cubic Zn$_{16}$AsS$_{15}$ [I$\bar{4}$3m, no. 217]
functional: HSE06
net magnetic moment μ: 0.0 μB/atom

(001)-oriented tetragonal AgMg$_{26}$O$_{27}$ surface [I4/mmm, no. 139]
functional: r2SCAN
surface energy σ: 1.0 J m⁻²

(101)-oriented orthorhombic Y$_{2}$Ir$_{2}$Cd surface [Immm, no. 71]
functional: r2SCAN
work function: 3.3 eV

Ba2AgO2Br [R-3m], (10-14) surface
functional: r²SCAN+rVV10
IP: 4.2 eV

hexagonal OsB$_{2}$ [P6$_{3}$/mmc, no. 194]
functional: r²SCAN+rVV10
cell volume per atom: 9 Å^3/atom
measured: OsB2 (Pmmn): volume = 9.18 Å³/atom (diffraction)

beta-Ga$_{2}$O$_{3}$ [C2/m, no. 12], N$_{O}$ defect
functional: r²SCAN, against HSE06's band edges
energy separation between the deepest defect level and the nearest band edge: 1.74 eV
donor CTL below the CB minimum: 3.04 eV
acceptor transition level of the dopant relative to the valence-band maximum: 1.74 eV

(110)-oriented cubic NbSi$_{31}$ surface [I$\bar{4}$3m, no. 217]
functional: r2SCAN
remark: perhaps lowered by a distortion
surface energy σ: 1.4 J m⁻²

wurtzite AlN, Be$_{Al}$ defect
functional: r2SCAN
RT width of the acceptor PL band: 0.69 eV